Calculated properties

Crystal; Symmetry; System; Functional; Remark; Result; experimental value
Ni3Si4Ti2; P-3m1, trigonal; -; MS0; -; density of states within about 0.4 eV of the Fermi level 0.410 states/eV per atom; -
AgCrFO3; C2/m, monoclinic; nanosheet, 1 monolayer; r2SCAN+D3(BJ); -; cleavage energy 0.44 J/m2; -
Ca2HgI4; R-3m, rhombohedral; nanosheet, 1 monolayer; HSE06; -; calculated band gap 3.98 eV; -
MoTa2; P-3m1, trigonal; -; HSE06; -; density of states within about 0.4 eV of the Fermi level 0.800 states/eV per atom; -
TlCoCl3 (thallium cobalt trichloride); P6_3/mmc, hexagonal; (10-10) surface plane, 11.7 Å slab; PET-OMat-S (machine-learned potential); -; surface energy 0.04 J/m2; -
As3In4P(10-10) slab; R-3m, rhombohedral; 3.4 Å slab; r2SCAN; doubtful; density of states within about 0.2 eV of the Fermi level 0.384 states/eV per atom; -
BiInO4; P2/c, monoclinic; -; r2SCAN50; -; calculated gap between filled and empty levels 4.087 eV; -
GeSi7; R-3m; As substituting for Ge, under +0.8% of biaxial strain in the (0001) plane ({111} on the underlying cubic axes), 1 in 4; SevenNet-l3i5 (machine-learned potential); -; substitution energy -0.17 eV; -
In5Ti2; P4/mbm, tetragonal; Cd-for-In substitution (site 2 of 2), 1 out of 20; optPBE-vdW; -; density of states within about 0.4 eV of the Fermi level 0.742 states/eV per atom; -
AgCu2In2Ni; P3m1, trigonal; Cd-for-Ag substitution, 1 out of 6; HSE06; -; substitution energy -0.11 eV; -
K2NaScF6; I4/m; -; PET-OMat-S (machine-learned potential); -; volume 15.8 Å³/atom; K2NaScF6 (Fm-3m): volume = 15.20 Å³/atom (diffraction)
AuInSn; P6_3mc, hexagonal; neutral In vacancy, 24-atom supercell; r2SCAN; -; "mean outward shift of the defect site's first shell of neighbours -0.076 Å; largest shift of a host atom 0.319 Å"; -
Y6CuSe3S2; C2/m; (010) surface, 5.9 Å film; HSE06; -; work function 2.64 eV; -
Hf2FeCu; Fm-3m; neutral Cu-on-Hf antisite, 32-atom cell, from the pure elements; r2SCAN; -; defect formation energy 1.36 eV; -
Al8Cu; -; (100)-oriented film, t_film ≈ 8 Å, surface ∥ parent {110}_cubic, outermost Al → Co; r2SCAN; -; "density of states within about 0.2 eV of the Fermi level 0.775 states/eV per atom; spin polarisation near the Fermi level -41.16 %; largest spin moment on one atom 1.464 μB"; -
In8Mg; I4/mmm, tetragonal; Zn-for-Mg substitution, 1 out of 4; r2SCAN+D3(BJ)-ATM; -; substitution energy 0.61 eV; -
HfNbInC; P-3m1; (11-20) surface, 8.1 Å film; PBEsol; -; work function 3.52 eV; -
In2S4Te(100) slab; I4/m, tetragonal; 14.5 Å slab; HSE06; -; electron affinity 4.36 eV; -
CoMo2Ni3Si6; Pm, monoclinic; -; r2SCAN; -; volume 13.6 Å³/atom; -
Au5GeZn4(101) slab; P4/mmm, tetragonal; 9.4 Å slab; HSE12s; -; work function 4.11 eV; -
HfPt6Ga; P4/mmm; neutral Pt vacancy (next to 4 Ga and 8 Pt), 32-atom cell; HSE06; -; density of states within about 0.4 eV of the Fermi level 0.346 states/eV per atom; -
FeTi2Si2; C2/m; -; PET-OMat-S (machine-learned potential); -; energy of formation -0.72 eV/atom; -
Al3Mg2Rh(10-10) slab; P6_3/mmc, hexagonal; 9.1 Å slab; r2SCAN; doubtful; density of states within about 0.2 eV of the Fermi level 0.430 states/eV per atom; -
Sr2SnO4 (distrontium stannate); P4_2/ncm, tetragonal; Mg-for-Sr substitution, 1 out of 8; r2SCAN; -; "calculated widest gap near the Fermi level 3.350 eV; calculated gap between filled and empty levels 3.350 eV"; undoped Sr2SnO4 (Cmce): optical gap = 4.6 eV (roughly, at an unstated temperature, by optical absorption)